With PBE+D3(BJ), we obtain for CdCl2 (R-3m) a mean atomic volume of 24.9 Å^3/atom. In the lab, CdCl2 (R-3m) shows a volume of 24.94 Å³/atom (diffraction).

With CHGNet 0.3.0 (machine-learned potential), we obtain for Ti3VSi8 (C222) (-1% biaxial strain in the (001) plane) a mean atomic volume of 13.6 Å^3/atom.

Calculations on Al2B2N3As (Pmm2) (at 6 GPa) with rVV10 yield a mean atomic volume of 12.4 Å^3/atom.

Calculations on Pd3Fe (P4/mmm) with EAM (force field) (remark: not the ground state) yield a mean atomic volume of 14.0 Å^3/atom.

With LDA, we obtain for 2H-GaSb a mean atomic volume of 28.1 Å^3/atom.

With PET-MAD-S 1.6 (machine-learned potential), we obtain for TlGaTe2 (I4/mcm) a mean atomic volume of 31.7 Å^3/atom. In the lab, it shows a volume of 30.48 Å³/atom (diffraction).

With PBEsol, we obtain for Si3C (R3m) (at 10 GPa) a mean atomic volume of 13.1 Å^3/atom.

With PBE, we obtain for CrReCo2P2 (Pmn21) a mean atomic volume of 11.6 Å^3/atom.

Calculations on AlSb with PBE yield a mean atomic volume of 30.3 Å^3/atom. Experiment gives AlSb (F-43m) a volume of 28.86 Å³/atom (diffraction).

Calculations on CaZn3O4 (Amm2) with r2SCAN yield a mean atomic volume of 13.7 Å^3/atom.

With PBE, we obtain for GaAlSb2 (C2/m) (-1% biaxial strain in the (001) plane) a mean atomic volume of 23.4 Å^3/atom.

With PBEsol, we obtain for GaAlPSb (Pmm2) a mean atomic volume of 24.3 Å^3/atom.

With PBEsol, we obtain for ZnGeCSe (I212121) (+4.5% biaxial strain in the (100) plane) a mean atomic volume of 17.2 Å^3/atom.

With GFN1-xTB (tight binding), we obtain for SiGe (Pmma) a mean atomic volume of 23.1 Å^3/atom.

Calculations on NaCl-type CdSe with LAK yield a mean atomic volume of 24.4 Å^3/atom. As measured, CdSe (P63mc) has a volume of 28.05 Å³/atom (diffraction).

Calculations on CuCdAlO3 (P3m1) (at 8 GPa) with r2SCAN yield a mean atomic volume of 10.1 Å^3/atom.